Computed values

r2SCAN gives Cd5MnS5Se (P3m1) (at 0.5 GPa) a cell volume per atom of 25 A^3/atom.

PBE+U predicts that Ba4HfCr3O12 (Cmmm, orthorhombic) has a cell volume per atom of 13 A^3/atom.

r2SCAN gives TiNbCN (P4/mmm, tetragonal) a cell volume per atom of 10 A^3/atom.

PET-OMat-S (machine-learned potential) gives Zr2VRu3Si3 (Amm2, orthorhombic) a cell volume per atom of 15 A^3/atom.

PBEsol predicts that BaPbTi2O6 (Pmm2, orthorhombic) has a cell volume per atom of 12 A^3/atom.

Measurements on MoN (P63mc) find a volume of 10.01 Å³/atom (diffraction). PBE+D3(BJ) gives delta1-molybdenum mononitride a cell volume per atom of 10 A^3/atom.

Stillinger-Weber (force field) gives Zn4SSe3 (R3m, rhombohedral) a cell volume per atom of 22 A^3/atom.

SevenNet-l3i5 (machine-learned potential) predicts that TiRu3O8 (P2/m, monoclinic) (-2% biaxial strain in the (001) plane) has a cell volume per atom of 11 A^3/atom.

r2SCAN gives Ag2CdGeSe4 (I-42m, tetragonal) a cell volume per atom of 26 A^3/atom.

PBE predicts that NiPtAgAl (P4mm, tetragonal) has a cell volume per atom of 14 A^3/atom.

EAM (force field) gives Ti2W5 (Fmmm) (-0.75% uniaxial strain along [001]) a cell volume per atom of 16 A^3/atom.

PET-OMAD-S (machine-learned potential) gives Na4Au2SbAs (Amm2, orthorhombic) (-0.75% biaxial strain in the (100) plane) a cell volume per atom of 23 A^3/atom.

PET-MAD-S 1.6 (machine-learned potential) predicts that Ga5Al3As8 (P3m1, trigonal) (P3m1 order with 38% unlike pairs) has a cell volume per atom of 23 A^3/atom.

MACE-MPA-0 (machine-learned potential) gives HfGeSiO6 (P2, monoclinic) a cell volume per atom of 18 A^3/atom.

PET-OMat-S (machine-learned potential) gives Mn2NiGaAl4 (Pmmm, orthorhombic) a cell volume per atom of 14 A^3/atom.

r²SCAN+rVV10 predicts that SiSSe (P3m1, trigonal) has a cell volume per atom of 20 A^3/atom.

In the lab, NaTiS2 (R-3m) shows a volume of 17.87 Å³/atom (diffraction). MACE-MPA-0 (machine-learned potential) gives O3-type sodium titanium disulfide a cell volume per atom of 18 A^3/atom.

In experiments on TiO2 (P42/mnm), the volume is 10.41 Å³/atom (diffraction). PBE+U gives TiO2 (titania) (P6_222, hexagonal) a cell volume per atom of 20 A^3/atom.

In the lab, HfO2 (P21/c) shows a volume of 11.53 Å³/atom (diffraction). LDA gives HfO2 (hafnium dioxide) (P-3m1, trigonal) a cell volume per atom of 13 A^3/atom.

PET-OMat-S+D3(BJ) (machine-learned potential) gives TiNiGe (Pnma, orthorhombic) (at 9 GPa) a cell volume per atom of 13 A^3/atom.

PET-MAD-S 1.6 (machine-learned potential) gives TaZrC2 (P-6m2, hexagonal) (at 6 GPa) a cell volume per atom of 14 A^3/atom.

Experimentally, TaTe2 (C2/m) has a volume of 26.32 Å³/atom (diffraction). PBE+D3(BJ) gives TaTe2 (tantalum(IV) telluride) (R-3m, rhombohedral) a cell volume per atom of 26 A^3/atom.

PET-OMAD-S (machine-learned potential) gives Si5CGe4 (I-4m2, tetragonal) (-1% biaxial strain in the (001) plane) a cell volume per atom of 18 A^3/atom.

Measurements on HgTe (F-43m) find a volume of 33.50 Å³/atom (diffraction). Stillinger-Weber (force field) gives wurtzite mercuric telluride (P6_3mc, hexagonal) a cell volume per atom of 34 A^3/atom.

PET-OMat-S (machine-learned potential) gives TiV2NbSi8 (Pmm2) a cell volume per atom of 14 A^3/atom.

PET-OMat-S (machine-learned potential) predicts that Co6Pd (C2/m, monoclinic) (+2.4% biaxial strain in the (001) plane) has a cell volume per atom of 12 A^3/atom.

MACE-MPA-0 (machine-learned potential) predicts that WMo (Ama2) (-0.8% biaxial strain in the (010) plane) has a cell volume per atom of 16 A^3/atom.

rSCAN predicts that GeSi3 (P3m1, trigonal) has a cell volume per atom of 21 A^3/atom.

PBEsol predicts that CdZnS2 (P3m1, trigonal) has a cell volume per atom of 22 A^3/atom.

As measured, Ag (P63/mmc) has a volume of 18.04 Å³/atom (diffraction). MACE-MPA-0 (machine-learned potential) gives 4H-Ag (P63/mmc) a cell volume per atom of 18 A^3/atom.

PBE predicts that CdZnSn2O6 (R3, rhombohedral) (-1.6% biaxial strain in the (0001) plane) has a cell volume per atom of 13 A^3/atom.

PBE predicts that LuFeCrO4 (R3m, rhombohedral) (+1.2% uniaxial strain along [0001]) has a cell volume per atom of 12 A^3/atom.